Computed values

Formula, Symmetry, Case, Method, Remark, Result, lab value
Cd3ZnSe4, Cm, -, GW (G₀W₀@HSE06), -, computed bandgap 1.96 eV, -
Pt2Sn, I4/mmm, -, rev-vdW-DF2, -, mean atomic volume 19.5 Å³/atom, -
AuAg4Sn, C2/m, -, MACE-MPA-0 (machine-learned potential), -, mean atomic volume 18.9 Å³/atom, -
SrCaBi4O8, Cm, +1.2% biaxial strain in the (100) plane, HISS, -, computed bandgap 4.22 eV, -
AgNO3, R-3c, -, PET-OMat-S+D3(BJ) (machine-learned potential), -, mean atomic volume 13.3 Å³/atom, AgNO3 (Pbca): volume = 12.97 Å³/atom (diffraction)
Zr6GaSb, Pm-3, -, DFT-PBEsol, -, formation enthalpy -0.40 eV atom⁻¹, -
CaBi2O6, P-31m, -, DFT-HSE06, -, formation enthalpy -1.34 eV atom⁻¹, -
SrLaYF8, C2, -, vdW-DF-cx, doubtful: the cell and its end members may not have kept one structure, enthalpy of mixing ΔH_mix from the C2/m end members SrY2F8 and SrLa2F8 9.294 meV atom⁻¹, -
rocksalt InAs, -, +2% biaxial strain in the (001) plane, DFT-HSE06, without LO-TO splitting, highest optical phonon frequency at Γ 129 cm^-1, unstrained InAs (F-43m): highest zone-centre phonon = 216.3 cm⁻¹ (Raman line scan)
Mg2Be3S2Se3, R3m, -, DFT-HSE06, -, computed smallest direct gap 3.670 eV, -
Ti2PtS2Se4, P3m1, -, r2SCAN+rVV10, without LO-TO splitting, highest optical phonon frequency at Γ 347 cm^-1, -
InAl2N3, P-3m1, at 3 GPa, PBEsol on HSE06 bands + spin-orbit coupling, -, mean mobility of electrons over crystal directions at room temperature 476.3 cm²/Vs; μe in the basal plane at room temperature 455.3 cm²/Vs; electron mobility along the c axis at room temperature 518.3 cm²/Vs; isotropically averaged hole mobility (T = 300 K) 48.66 cm²/Vs; basal-plane hole mobility at room temperature 31.70 cm²/Vs; c-axis μp at room temperature 82.59 cm²/Vs, -
Rb2InSbTe4, P2/m, -, SCAN, -, computed smallest direct gap 1.021 eV, -
β-TeO3, -, -0.8% uniaxial strain along [0001], PET-OMat-S (machine-learned potential), -, ΔE vs. the undeformed cell 0.459 meV atom⁻¹; uniaxial stress σ (positive in tension) -1.518 GPa, -
Ru2CuAl3, Cmmm, -, DFT-r2SCAN, -, ρ(300 K) 14.4 uOhm cm, -
ZrNb2ReS8, P3m1, +0.8% biaxial strain in the (0001) plane, HSE06+D3(BJ), -, computed bandgap 0.00 eV, -